DFT results

## α-tantalum, biaxially strained by -2% in the (001) plane
CHGNet 0.3.0 (machine-learned potential) results
V/N: 18.2 Å³ per atom
experiment: unstrained Ta (Im-3m): volume = 18.01 Å³/atom (diffraction)

## orthorhombic Cu₃Co₇ (Amm2, orthorhombic)
PET-OMat-S (machine-learned potential) results
V/N: 11.1 Å³ per atom

## tetragonal SnZrPb₂O₆ (P4/mmm, tetragonal), at 2.5 gigapascals
MACE-MPA-0 (machine-learned potential) results
V/N: 14.2 Å³ per atom

## orthorhombic BC₂N (Pmm2, orthorhombic), +1.5% uniaxial strain parallel to [010]
DFT-PBE results
V/N: 6.0 Å³ per atom

## tetragonal TiLuO₂S (P4/mmm, tetragonal)
DFT-PBE results
V/N: 14.4 Å³ per atom

## monoclinic GeSiN₂O (Cm, monoclinic)
DFT-r2SCAN results
V/N: 12.8 Å³ per atom

## calcite-type strontium carbonate (R3̄c, rhombohedral)
DFT-PBEsol results
V/N: 14.3 Å³ per atom
experiment: SrCO3 (Pnma): volume = 12.76 Å³/atom (diffraction)

## CuAl2-type In₂Ag
PET-OMAD-S (machine-learned potential) results
V/N: 21.7 Å³ per atom
experiment: volume = 22.17 Å³/atom (diffraction)